Calculated properties

## RbZn2Br5 (rubidium zinc bromide) in No. 5
r²SCAN results
volume per atom: 32.9 A^3/atom

## La3Pd2Ge4 (lanthanum palladium germanide) in No. 12
PBEsol results
density of electronic states g(E) within roughly 0.2 eV on either side of the Fermi level: 0.546 states/eV per atom

## Co2Cu5 in R-3m
r²SCAN results
volume per atom: 11.3 A^3/atom

## A15 Mo3Pt in Pm-3n, at 5 GPa
HSE06 results
density of electronic states g(E) within roughly 0.2 eV on either side of the Fermi level: 0.536 states/eV per atom

## germanium(IV) bromide in No. 121, at 1.5 GPa
RS-DDH results
calculated direct band gap: 5.322 eV

## Ti2AlC in R3m
r²SCAN results
volume per atom: 13.9 A^3/atom

## copper in No. 225
MACE-MPA-0 (machine-learned potential) results
G_Hill: 45.76 GPa
Young's modulus (Voigt–Reuss–Hill average): 122.9 GPa
elastic modulus C11: 157.6 GPa
elastic modulus C12: 117.4 GPa
elastic modulus C44: 78.57 GPa
polycrystalline Poisson's ratio ν (Hill average): 0.343
observed: shear modulus = 46 GPa (298 K, annealed), Young's modulus = 123 GPa (approximate value), C11 = 169 GPa (cubic, single crystal, 298 K, adiabatic), C12 = 119.9 GPa (fcc, single crystal, 298 K, adiabatic), C44 = 75.4 GPa (at room temperature, by averaging published measurements, on single crystals), Poisson's ratio = 0.35 (298 K)

## LaTaN2O in No. 69
r²SCAN results
calculated band-gap energy: 1.00 eV
observed: LaTaN2O (alloy, C2/m): band gap = 1.9 eV (optical measurement)

## CaMn2Sb2 (calcium manganese antimonide) in No. 164, +3% biaxial strain in the (0001) plane
WC results
remark: not the ground state
calculated band-gap energy: 0.00 eV

## Ta2Re2S7Te in No. 156
rev-vdW-DF2 results
density of electronic states g(E) within roughly 0.4 eV on either side of the Fermi level: 0.665 states/eV per atom

## NiTi2Ge2 (nickel titanium germanide) in No. 12
r²SCAN results
heat of formation: -0.64 eV per atom

## Zr3HfSe2Te6 in No. 10
r2SCAN+rVV10 results
volumetric mass density: 6.352 g cm⁻³
⟨dNN⟩: 2.802 Å
unit cell dimension a: 9.492 Å
unit-cell edge length b: 3.940 Å
length of lattice vector c: 9.616 Å
β (conventional cell): 91.03 deg

## S in Pnnm, at 4.5 GPa
rev-vdW-DF2 results
harmonic average of the effective mass of holes over crystal directions: 1.015 m0

## La2Te2S in No. 166, +3% biaxial strain in the (0001) plane
LDA results
harmonic average of the effective mass of holes over crystal directions: 1.533 m0

## diindium tritelluride in No. 109
PBEsol+D3 results
calculated band-gap energy: 1.25 eV
observed: In2Te3 (α, F-43m): band gap = 1.1 eV (298 K)

## Ag2ZnSiTe4 in No. 82
SCAN0 results
calculated direct band gap: 2.399 eV

## ordered Hf0.5Zr0.5B2 in No. 191, -2% biaxial strain in the (10-10) plane
r²SCAN results
volume per atom: 9.7 A^3/atom

## C10H7Sb3 in No. 2
HISS results
calculated direct band gap: 1.124 eV

## Fe4PtNi in Cmmm, +1.6% biaxial strain in the (001) plane
PBEsol results
volume per atom: 11.9 A^3/atom

## La3PbN2 in I4/mmm
PET-OMat-S (machine-learned potential) results
elastic modulus C11: 98.84 GPa
elastic modulus C12: 96.64 GPa
elastic modulus C13: 46.76 GPa
elastic modulus C33: 116.6 GPa
elastic modulus C44: -12.52 GPa

## Sn2Ge3Si3 in Amm2
WC results
calculated band-gap energy: 0.00 eV

## Ti4MnCo intermetallic in No. 65
PBEsol results
volume per atom: 13.8 A^3/atom

## CeMgPO in No. 166
MACE-MPA-0 (machine-learned potential) results
elastic modulus C44: 56.81 GPa
polycrystalline Poisson's ratio ν (Hill average): 0.256
vL (polycrystal): 5.538 km/s
isotropic aggregate VS: 3.173 km/s
Debye temperature from elastic wave velocities: 393.5 K

## Ag2PdO2 (silver palladium oxide) in No. 71
PBEsol results
calculated band-gap energy: 0.00 eV